Simulation summary

## sodium tin bromide [No. 9]
r2SCAN+rVV10 results
formation energy from the elements: -1.19 eV/atom

## cesium mercury antimonide CsHgSb [No. 194]
optB86b-vdW results
formation energy from the elements: -0.41 eV/atom

## nickel diselenide [No. 164]
r2SCAN+rVV10 results
formation energy from the elements: -0.34 eV/atom
observed: NiSe2 (Pa-3): formation enthalpy = -115.5 kJ/mol, or -0.399 eV/atom (298.15 K, direct reaction calorimetry)

## Pd4Be3 [P4/mmm]
DFT-r2SCAN results
formation energy from the elements: -0.52 eV/atom

## CaY3Si4C2 [P2/m]
DFT-r2SCAN results
formation energy from the elements: -0.58 eV/atom

## Ca-Zn-Al compound CaZn<sub>2</sub>Al<sub>3</sub> [No. 191]
DFT-r2SCAN results
formation energy from the elements: -0.22 eV/atom

## Y-Ni-Be compound YNi<sub>2</sub>Be<sub>2</sub> [No. 139]
r2SCAN+rVV10 results
formation energy from the elements: -0.26 eV/atom

## Na3Pb2Cl7 [Cm]
r2SCAN+rVV10 results
formation energy from the elements: -1.79 eV/atom

## bismuth cadmium zirconium oxide Bi<sub>2</sub>CdZrO<sub>6</sub> [No. 146]
DFT-HSE06 results
formation energy from the elements: -1.80 eV/atom

## lithium magnesium copper silicide LiMgCuSi<sub>2</sub> [No. 119]
DFT-r2SCAN results
formation energy from the elements: -0.07 eV/atom

## TiTeS [No. 156]
vdW-DF3-opt2 results
formation energy from the elements: -1.08 eV/atom

## Pd4Be3Al [P4/mmm]
DFT-r2SCAN results
formation energy from the elements: -0.64 eV/atom

## Pd-In compound Pd<sub>3</sub>In [No. 123]
DFT (LDA) results
formation energy from the elements: -0.47 eV/atom
observed: Pd3In (I4/mmm): formation enthalpy = -212.6 kJ/mol (powder, 320 K, liquid-tin solution calorimetry)

## Y-Mg-Ru compound YMg<sub>2</sub>Ru<sub>2</sub> [No. 139]
DFT-PBEsol results
formation energy from the elements: 0.01 eV/atom

## Li5NCl2 [P-6m2]
DFT-r2SCAN results
formation energy from the elements: -1.24 eV/atom

## Ru-Ga-Al compound RuGaAl [No. 129]
r2SCAN+rVV10 results
formation energy from the elements: -0.56 eV/atom

## thorium rhodium silicide ThRhSi [No. 194]
DFT-r2SCAN results
formation energy from the elements: -1.03 eV/atom

## lithium thallium boride Li<sub>2</sub>TlB<sub>2</sub> [No. 166]
r2SCAN+rVV10 results
formation energy from the elements: -0.15 eV/atom

## sodium calcium antimonide NaCaSb [No. 129]
DFT-r2SCAN results
formation energy from the elements: -0.95 eV/atom

## Ba2Ca2Ni3C5 [C2/m]
DFT-r2SCAN results
formation energy from the elements: -0.20 eV/atom

## Y<sub>3</sub>PaC<sub>2</sub>H<sub>4</sub> [No. 164]
DFT-r2SCAN results
formation energy from the elements: -0.73 eV/atom

## yttrium silver antimonide YAgSb<sub>2</sub> [No. 129]
DFT-r2SCAN results
formation energy from the elements: -0.70 eV/atom

## (NO<sub>2</sub>F)<sub>2</sub>(ClF) [No. 6]
DFT-r2SCAN results
formation energy from the elements: -0.45 eV/atom

## Ba<sub>5</sub>Ca<sub>3</sub>Nb<sub>9</sub>O<sub>26</sub>F [No. 8], treated as non-magnetic
DFT-r2SCAN results
formation energy from the elements: -3.10 eV/atom